SnInMg6 (space group #123) by HSE03 => mean atomic volume 22 Å³/atom
Ga6P2As3Sb (space group #25) by PET-OMAD-S+D3(BJ) (machine-learned potential) => mean atomic volume 22 Å³/atom
Sn7InNi4 (space group #215) by MACE-MPA-0 (machine-learned potential) => mean atomic volume 21 Å³/atom
rocksaline MoMgN2 by optB88-vdW => mean atomic volume 10 Å³/atom; vs measured: volume 9.68 Å³/atom (298 K, diffraction)
AlBN2 (space group #160) by LAK => mean atomic volume 8 Å³/atom
AuBa2 (space group #225) by SevenNet-0 (machine-learned potential) => mean atomic volume 44 Å³/atom
SiTeS (space group #46) by optPBE-vdW => mean atomic volume 32 Å³/atom
CdAt2 (space group R-3m) by PET-MAD-S 1.6+D3(BJ) (machine-learned potential) => mean atomic volume 38 Å³/atom
Ca2NaKCl2Br4 (space group #38) by PET-OMat-S (machine-learned potential) => mean atomic volume 31 Å³/atom
ScCsTe2 (space group #194) by DFT-HSE06 => mean atomic volume 36 Å³/atom
Ni4PdSr (space group #187) by DFT-r2SCAN => mean atomic volume 15 Å³/atom
CsHS (space group #107) by DFT (LDA) => mean atomic volume 30 Å³/atom